Calculated properties

formula & symmetry & system & method & remark & theoretical E$_{g}$^dir [eV] & experiment \\
\hline
cubic In$_{2}$Ge$_{2}$O$_{7}$ & - & ε$_{biax}$ = -1% in the (001) plane & DFT-LDA & - & 1.727 & unstrained In2Ge2O7 (C2/m): band gap = 4.43 eV \\
PbCsBr$_{3}$ & Amm2 & - & GGA-PBE & - & 1.754 & - \\
NaLaOS & P4/nmm & at the lattice parameters of LaAgOS & DFT-LDA & - & 3.115 & - \\
ordered Mg$_{0.5}$Zn$_{0.5}$O & R3m & P = 4 GPa & HSE06@PBE & - & 3.557 & Mg0.5Zn0.5O (alloy, P63mc): band gap = 4.5 eV (film) \\
Cu2InGaO4 & P-6m2 & - & PBE0 & - & 3.422 & - \\
Ga$_{3}$PAs$_{2}$ & P3m1 & (0001) biaxial strain, ε$_{∥}$ = +1.5%, ε$_{⊥}$ = 0 & HSE06@PBE & doubtful: the k-mesh, or the interpolation on it, may be too coarse & 1.018 & - \\
LiZnP & F-43m & - & GW (G0W0 from PBE) & - & 2.586 & - \\
wurtzite MgTe & - & relaxed from Cmc2_1 & GW (G0W0 from LDA) & - & 3.580 & band gap = 3.49 eV (β, wurtzite, direct) \\
MnNaK$_{3}$Cl$_{6}$ & R-3c & alternating spin-up and spin-down (0001) planes & PBE+U & - & 4.527 & - \\
ordered Ge$_{0.5}$Si$_{0.5}$O$_{2}$ & P2$_{1}$ & ε$_{biax}$ = +0.75% in the (001) plane & B3LYP & - & 6.067 & - \\
gray Se & - & - & HSE & - & 1.971 & smallest direct gap = 1.95 eV (at an unstated temperature) \\
ordered Ga$_{0.75}$Al$_{0.25}$N & P3m1 & -2.25% uniaxial deformation along [0001], cell otherwise fixed & revTPSS & - & 2.217 & Ga0.75Al0.25N (alloy, P63mc): band gap = 3.95 eV (film, 106 nm, 300 K, spectroscopic ellipsometry) \\
B$_{3}$PAs$_{2}$ & Imm2 & (100) biaxial strain, ε$_{∥}$ = +2.4%, ε$_{⊥}$ = 0 & rev-vdW-DF2 & - & 1.805 & - \\
SnCSi2O8 & C2 & - & r²SCAN & - & 3.787 & - \\
0D PbCs$_{4}$I$_{6}$ & - & - & mBJ & - & 4.148 & optical gap = 3.38 eV (optical absorption) \\
NaH$_{2}$N & I-4 & P = 2 GPa & revTPSS & - & 2.589 & - \\
GeSe & - & sheet, +1.6% uniaxial strain along a shortest lattice vector & GGA-PBEsol & - & 0.872 & - \\
TiSi$_{3}$C$_{4}$ & P-4m2 & - & PBE0 & - & 2.925 & - \\
ZrGeSi$_{2}$O$_{8}$ & C2/m & - & HSE06@PBE & - & 5.165 & - \\
TiCdTl$_{2}$Te$_{4}$ & I-42m & - & revPBE & - & 1.116 & - \\
ordered SnHfS$_{3.5}$Se$_{0.5}$ & P3m1 & at the lattice parameters of Sn$_{2}$Pt$_{2}$S$_{7}$Se & PBE+D3(BJ) & - & 1.017 & - \\
Mo$_{3}$S$_{4}$Te$_{2}$ & - & two-dimensional (2D) nanosheet & PBE0@PBE & - & 2.798 & - \\
ordered MoS$_{1.5}$Se$_{0.5}$ & - & two-dimensional (2D) nanosheet, strained +0.5% along both in-plane axes & HSE06@PBE & - & 2.208 & - \\
ordered Sc$_{0.8}$In$_{0.2}$N & R-3m & - & GGA-PBEsol & - & 1.326 & - \\
ordered Si$_{0.5}$Ge$_{0.5}$ & P3m1 & - & PW91 & - & 0.275 & - \\
ordered Ga$_{1.5}$Al$_{0.5}$O$_{3}$ & Cm & +1.5% uniaxial deformation along [001], cell otherwise fixed & HSE06@PBE & - & 4.182 & Ga1.5Al0.5O3 (alloy, monoclinic beta, C2/m): band gap = 5.15 eV (film, XPS energy loss onset) \\
Hf$_{2}$WSiO$_{8}$ & Pm & - & SCAN & doubtful: a missing or small moment may come from starting with too little spin, or none & 0.573 & - \\
Zn$_{3}$S$_{2}$Se & Imm2 & - & PBE0@PBE & - & 3.650 & - \\
PtZrS$_{2}$Se$_{2}$ & - & two-dimensional (2D) nanosheet & WC & - & 1.036 & - \\
YGa$_{2}$InN$_{4}$ & P-42m & - & PW91 & - & 1.397 & - \\
AlTaO4 & Cmmm & - & GW (G0W0 from PBEsol) & - & 3.557 & - \\
ordered Sn$_{0.5}$Ge$_{1.5}$SiN$_{4}$ & Imm2 & ε$_{biax}$ = +1% in the (001) plane & GGA-PBEsol & - & 2.069 & - \\